DFT results

DFT-PBEsol predicts that HfTiNb2Ge2 in I4mm has a density of states within about 0.2 eV of the Fermi level of 0.501 states/eV per atom, a shear modulus (Hill average) of 54.16 GPa, a Young's modulus (Hill average) of 145.8 GPa, an elastic constant C11 of 194.4 GPa, an elastic constant C12 of 176.7 GPa and an elastic constant C13 of 89.88 GPa.

DFT-HSE06 gives BaSrAuAs in F-43m, no. 216 a calculated smallest direct gap of 1.278 eV, a hole mass (harmonic mean over directions) of 0.226 m_e, a shear modulus (Hill average) of 23.21 GPa, a Young's modulus (Hill average) of 58.38 GPa, an elastic constant C11 of 88.24 GPa and an elastic constant C12 of 16.15 GPa.

DFT-PBEsol gives B2 AlRu a highest zone-centre vibration of the computed cell of 344.9 cm⁻¹, a Poisson's ratio (Hill average) of 0.276, a longitudinal speed of sound in a polycrystal of 6.816 km/s, a transverse speed of sound in a polycrystal of 3.790 km/s and an elastic Debye temperature of 532.1 K. Experiment gives it a Poisson's ratio of 0.28 (polycrystal, experimental column of Table 8).

DFT-PBEsol gives Ra2YSbO6 in Fm-3m, no. 225 an elastic Debye temperature of 421.7 K.

rVV10 predicts that CoBiS4 in C2/m, no. 12 (remark: without LO-TO splitting) has a highest zone-center phonon frequency of 300 cm⁻¹.

DFT-HSE06 gives Ga3NPSb in P3m1, no. 156 a calculated band gap of 0.00 eV.

DD-RSH-CAM+SOC predicts that SrNiTeO6 in P312, no. 149 (+3.6% biaxial strain in the (0001) plane, other dimensions held) has a calculated smallest direct gap of 4.346 eV.

r2SCAN+SOC predicts that Y3Au2In in P4/mmm, no. 123 (+2% biaxial strain in the (100) plane, other dimensions held) has a calculated band gap of 0.00 eV.

r2SCAN+D3(BJ) gives BiSbSTe2 in P2/m, no. 10 a density of 6.651 g/cm³, a mean distance to the nearest neighbour of 2.951 Å, a lattice constant a of 7.294 Å, a lattice constant b of 4.201 Å, a lattice constant c of 10.36 Å and a β of the conventional cell of 103.6 °.

DFT (LDA) gives LaYTl2Te2S2 in P2/m, no. 10 a hole mass (harmonic mean over directions) of 0.250 m_e.

MS1 predicts that KC in Immm, no. 71 has a formation energy of 0.15 eV per atom.

DFT-HSE06 gives Sn2Si3 in R3m a calculated smallest direct gap of 0.330 eV.

PET-OMat-S (machine-learned potential) predicts that PtCu4 in I4/m, no. 87 has a shear modulus (Hill average) of 48.84 GPa, a Young's modulus (Hill average) of 133.1 GPa, an elastic constant C11 of 215.9 GPa, an elastic constant C12 of 127.6 GPa, an elastic constant C13 of 142.2 GPa and an elastic constant C33 of 198.5 GPa.

PBEsol+SOC predicts that TbSH in P4/nmm, no. 129 has a density of states within about 0.2 eV of the Fermi level of 2.440 states/eV per atom, a largest spin moment on one atom of 5.727 μB and a largest orbital moment on one atom, in size of 1.719 μB.

vdW-DF3-opt1 gives RbK4CuSb2 in R-3m, no. 166 a hole mass (harmonic mean over directions) of 0.867 m_e.

DFT-PBEsol predicts that CsCu2BiCl6 in R-3, no. 148 (at 1.5 GPa) (remark: without LO-TO splitting) has a highest zone-center phonon frequency of 288 cm⁻¹.